## B2 AuMg
PET-OMat-S (machine-learned potential) results
ΔE_f: -0.62 eV atom⁻¹

## Sn5Sb (space group Cm), +1.12% shear strain between [010] and [100]
PBE results
mean NN distance: 3.076 Å
shortest Sn–X distance (X in the first shell): 3.062 Å
d_max from Sn to its first coordination shell: 3.248 Å

## Co3Zn2 (space group R-3m), no spin
PBE results
a: 2.562 Å
lattice parameter c: 30.57 Å
volumetric mass density: 8.819 g/cm³
mean NN distance: 2.476 Å

## ilmenite-type MgGeO3 (space group R-3)
PBE results
average electronic part of the relative permittivity: 3.628
n_avg (long-wavelength limit, mean over directions): 1.905
optical anisotropy Δn (n_e − n_o): -0.091
experiment: MgGeO3 (phase not stated): refractive index = 1.759 (at 589 nm, greatest principal value)

## tetragonal Cr2MnO4 (space group #109), -1.5% biaxial strain in the (100) plane
rigid-ion Morse (force field) results
average volume per atom: 10.8 Å3/atom
experiment: unstrained Cr2MnO4 (Fd-3m): volume = 10.72 Å³/atom (diffraction)

## monoclinic NbScCa4Se8 (space group #12)
PBE results
volumetric mass density: 4.029 g/cm³
mean NN distance: 2.690 Å
a: 15.82 Å
unit-cell edge length b: 5.069 Å
lattice parameter c: 10.06 Å
conventional unit-cell parameter β: 108.1 °

## rhombohedral Ni3CoSi8 (space group #166), -2% uniaxial strain along [100]
GFN1-xTB (tight binding) results
energy relative to the unstrained structure: 1.251 meV/atom
uniaxial stress (tension positive): -1.477 GPa

## β-AlLi, at 5 GPa
LDA results
electronic density of states near the Fermi level (within about 0.2 eV): 0.160 states/eV per atom
Fermi-surface average of v_F: 5.248 10⁵ m/s